Computed values

formula & space group & system & method & volume [Å³ per atom] & lab value \\
\hline
TlInCdGeSe$_4$ & I222, #23 & - & PET-MAD-S 1.6 (machine-learned potential) & 27.5 & - \\
BaMg$_2$AsBi & P3m1, #156 & ordering with Cm symmetry, 50% of pairs unlike & HSE06 hybrid DFT & 30.4 & - \\
Fe$_5$GaSn$_2$ & P4/mmm, #123 & - & SevenNet-0 (machine-learned potential) & 14.0 & - \\
Ti$_5$Pt & Cmmm, #65 & uniaxial strain ε = +2% along [010] & r2SCAN meta-GGA & 16.6 & - \\
Ba$_5$In & P4/mmm, #123 & uniaxial strain ε = +1% along [100] & r2SCAN meta-GGA & 57.3 & - \\
MgLa2Zn3Al4 & P-4m2 & - & PET-OMAD-S (machine-learned potential) & 20.2 & - \\
ordered Hf$_{0.2}$Zr$_{0.8}$N & I4/mmm, #139 & (001) in-plane biaxial strain of +1.2% & DFT-LDA & 11.8 & - \\
Mn2Al3Ga3 & C222 & - & DFT (PBEsol) & 13.7 & - \\
Co$_9$ZnGa$_2$ & P4/mmm, #123 & under an applied pressure of 8 GPa & DFT (PBEsol) & 10.6 & - \\
Mn2AlAu & P4/mmm & - & DFT (PBEsol) & 13.9 & - \\
hexagonal hafnium diboride & - & uniaxial strain ε = +2% along [1$\bar{1}$00] & DFT (PBEsol) & 9.9 & unstrained HfB2 (P6/mmm): volume = 9.90 Å³/atom (diffraction) \\
MgBeZn$_2$Te$_4$ & P3m1, #156 & - & r2SCAN meta-GGA & 28.3 & - \\
zirconium monosilicide & Cmmm, #65 & - & PET-OMat-S (machine-learned potential) & 18.2 & ZrSi (Cmcm): volume = 17.49 Å³/atom (diffraction) \\
ordered Rb$_{0.5}$K$_{0.5}$C & Cc, #9 & - & r2SCAN meta-GGA & 27.6 & - \\
ordered MgSe$_{0.125}$Te$_{0.875}$ & Pmm2, #25 & - & HISS & 32.5 & - \\
Au$_2$Al & P6$_3$/mmc, #194 & - & DFT (PBEsol) & 16.3 & - \\